First-principles data

Co6Ga2Mn3Sn (P-3m1) by LDA (remark: doubtful: the average over energy may be far from the value at the Fermi level itself, and can even change the other way) => spin polarisation near the Fermi level 49.20 %
Ge9Si5 (R3m) by Tersoff (force field) => lowest optical phonon at the zone centre (negative if imaginary) 48.80 cm⁻¹
Ni6PdPt (Pmm2) by EAM (force field) => lowest optical phonon at the zone centre (negative if imaginary) 93.74 cm⁻¹
AgC2ZnZr (I-4m2), (001)-plane biaxial strain: -1.6% by PBE => density of states within about 0.2 eV of the Fermi level 0.439 states/eV per atom, energy relative to the unstrained cell 5.983 meV/atom, mean in-plane stress, positive in tension -3.208 GPa
AlO3Ru (Pm-3m) by PBE (remark: not the ground state; doubtful) => bulk modulus 164 GPa
RhCoAs (Pnma), +1.2% uniaxial strain along [010] by PBE => lattice constant a 5.920 Å, lattice constant b 3.833 Å, lattice constant c 6.987 Å, density 9.920 g/cm³, mean distance to the nearest neighbour 2.354 Å, shortest distance from As to its first shell of neighbours 2.299 Å; vs measured: RhCoAs (Pnma): a = 5.918, b = 3.746, c = 7.029 Å (diffraction, on the paper's own axes)
ordered Mg0.5Zn0.5O (P4mm), -0.75% strain applied along the [001] axis by PBEsol (remark: without LO-TO splitting) => top optical phonon 624 cm-1
theta-aluminum oxide, (001)-plane biaxial strain: +1% by rigid-ion Morse (force field) => energy relative to the unstrained cell 1.965 meV/atom, mean in-plane stress, positive in tension 3.528 GPa
AlRu3Si2W3 (P-62m) by AM05 => theoretical band gap 0.00 eV
ordered Bi2S1.5Te1.5 (R3m), (001)-plane biaxial strain: +4.5% by PBE+D3(BJ) => lattice constant a 4.377 Å, lattice constant c 54.55 Å, density 7.238 g/cm³, mean distance to the nearest neighbour 2.993 Å, shortest distance from Te to its first shell of neighbours 3.054 Å, longest distance from Te to its first shell of neighbours 3.069 Å
Co3SSe2 (P4/nmm) by LDA => net moment 0.00 μB/atom
PbS4Sc2 (Pnma), (001)-plane biaxial strain: -1.2% by PBE => theoretical band gap 1.57 eV